{"compound": "CsTa₃Te₃", "space_group": "P2₁/m", "method": "rev-vdW-DF2", "average volume per atom [Å³/atom]": 31}
{"compound": "PbAs₂Te₄", "space_group": "Pnma", "method": "r2SCAN+rVV10", "average volume per atom [Å³/atom]": 30}
{"compound": "BaSr₄Au", "space_group": "C2/c", "method": "DFT-r2SCAN", "average volume per atom [Å³/atom]": 51}
{"compound": "AgGaSi₂P₄", "space_group": "I4̄", "method": "r2SCAN+rVV10", "average volume per atom [Å³/atom]": 19}
{"compound": "Sr₅As₂O₂", "space_group": "Ima2", "method": "r2SCANh", "average volume per atom [Å³/atom]": 27}
{"compound": "Cs₇Ag₄", "space_group": "C2/m", "method": "DFT-PBEsol", "average volume per atom [Å³/atom]": 75}
{"compound": "ordered BeSe₀.₅S₀.₅", "space_group": "P3m1", "method": "DFT-HSE06", "average volume per atom [Å³/atom]": 16}
{"compound": "BaZnSi₅", "space_group": "Pnma", "method": "DFT-r2SCAN", "average volume per atom [Å³/atom]": 21}
{"compound": "Cs₂CdSiSe₄", "space_group": "Pca2₁", "method": "r2SCAN+rVV10", "average volume per atom [Å³/atom]": 32}
{"compound": "LiGa₆Ge", "space_group": "R3̄m", "system": "nonmagnetic calculation", "method": "r2SCAN+rVV10", "average volume per atom [Å³/atom]": 20}
{"compound": "ReIrGeSi₂", "space_group": "Pbcn", "method": "DFT-r2SCAN", "average volume per atom [Å³/atom]": 15}
{"compound": "In₆WO₁₂", "space_group": "R3̄", "method": "DFT-HSE06", "average volume per atom [Å³/atom]": 12, "lab value": "volume 12.19 Å³/atom (diffraction)"}